DFT-r2SCAN run on monoclinic Hf3TiO2(AsO4)4 (space group #8) finished: crystallographic density Dx = 5.52 g/cm^3, decomposition energy ΔEd (compound minus competing phases) = -1 meV/atom, cohesive energy per atom = 5.73 eV per atom
HSE06, on the structure from r2SCAN+rVV10, of the electrons alone, at long wavelengths run on triclinic ReSb5O12(SO4)4 (space group #2) finished: HSE06 refractive index = 1.884, birefringence at the HSE06 level = 0.048
r2SCAN+rVV10 run on cubic Mg4TeSe3 (331) (space group #215) finished: surface energy γ = 0.70 J/m2
r2SCAN+rVV10 run on NaGaSe2 (space group I-42d) finished: volume per atom = 25.8 Å3/atom
the study of adsorption in HSE06 (starting from r2SCAN's structures) run on trigonal KSb3O8 (0001) (space group #164), slab: large finished: energy of adsorption of OH from the Heyd–Scuseria–Ernzerhof (HSE06) functional = 2.52 eV
DFT-HSE06 run on trigonal La7RhTi7NbSb8O48 (space group #143) finished: calculated band gap = 3.03 eV
G0W0@r2SCAN (with r2SCAN's spin-orbit coupling added) run on cubic TlBaBiTeO6 (space group #216) finished: calculated minimum direct band gap (G0W0+SOC) = 3.10 eV, smallest vertical gap minus band gap by single-shot GW including spin-orbit effects = 0.42 eV
DFT-r2SCAN run on hexagonal Sc3GeS2 (space group #182) finished: heat of formation = -1.72 eV per atom
DFT-r2SCAN run on rhombohedral Y3Pt4 (4-3-11) (space group #148) finished: workfunction = 3.55 eV
DFT-r2SCAN run on cubic Ti3SnC (space group #221) finished: total magnetic moment per atom = 0.00 μ_B/atom
r2SCAN+rVV10 run on Gd3NbO7 (space group Cmcm) (remark: the magnetic order is undecided) finished: max. atomic moment = 6.87 Bohr magnetons, magnetic polarization J = 0.00 T, energy gain of the FM state over the most stable alternative spin configuration = -3 meV per magnetic atom
r2SCANh run on GdCu18In9Ga8O36 (space group P-3m1) finished: calculated band gap = 1.66 eV
r2SCAN+rVV10 run on RbPb12MoS14 (space group R-3) finished: heat of formation = -0.69 eV per atom
DFT-HSE06 run on monoclinic AgZnInSe3 (space group #8) finished: calculated band gap = 0.95 eV
r2SCAN, at 300 K with vibrations run on chalcopyrite MgSiAs2 (space group I-42d) finished: V(300 K) from r2SCAN with phonon contributions = 23.55 Å3/atom
DFT-r2SCAN run on HfTaAl2 (space group I4/mmm) finished: elastic shear modulus = 75.9 GPa, Young's modulus = 193 GPa
DFT-r2SCAN run on orthorhombic BaCu4Se3 (space group #63) finished: heat of formation = -0.71 eV per atom
DFT-r2SCAN run on orthorhombic Zr3P2S2 (010) (space group #65) finished: r2SCAN molecular adsorption energy of NH3 = -1.24 eV
DFT-r2SCAN run on Nd5NSe4 (space group C2/m) finished: heat of formation = -1.98 eV per atom
r2SCAN+rVV10 run on orthorhombic Zr2S (space group #58) finished: compression modulus = 140 GPa
DFT-r2SCAN run on tetragonal InBH4 (space group #137) finished: total magnetic moment per atom = 0.00 μ_B/atom
DFT-PBEsol run on Hf3Ge (space group I-4) finished: volume per atom = 19.8 Å3/atom
DFT-r2SCAN run on MoIr3 (space group P63/mmc) finished: volume per atom = 14.4 Å3/atom [expt.: volume = 14.29 Å³/atom (diffraction)]
DFT-r2SCAN run on hermannroseite (CaCu(PO4)(OH)) finished: crystallographic density Dx = 3.84 g/cm^3, decomposition energy ΔEd (compound minus competing phases) = -1 meV/atom, cohesive energy per atom = 5.07 eV per atom
r2SCAN+rVV10 run on trigonal tungsten sulfide selenide (space group #164) finished: calculated smallest direct band-gap energy Eg,dir = 1.76 eV [expt.: WSeS (alloy, P63/mmc): optical gap = 1.77 eV (1 layer, micro-photoluminescence peak)]
r2SCAN+D4 run on monoclinic VO2(OH)·H2O (space group #7) finished: elastic shear modulus = 41 GPa, Young's modulus = 93 GPa
DFT-r2SCAN run on monoclinic Ni7CuGe2Si2 (space group #6) finished: calculated band gap = 0.00 eV
r2SCAN+rVV10 run on orthorhombic Ba2TaAs3 (space group #63) finished: volume per atom = 28.2 Å3/atom
DFT-r2SCAN run on hexagonal KSc4As3Te2 (space group #194) finished: surface energy γ of the lowest-energy face in its most stable termination = 0.52 J/m2, work function of the most stable termination of the lowest-energy surface = 1.27 eV
DFT-r2SCAN run on orthorhombic Co3Pt5 (space group #65) finished: volume per atom = 14.0 Å3/atom
DFT-r2SCAN run on rhombohedral InTa4Se8 (space group #160) finished: volume per atom = 22.8 Å3/atom
r2SCAN+rVV10 run on trigonal Cs3BiO (0001) (space group #144) (remark: may be polar) finished: surface energy γ = 0.24 J/m2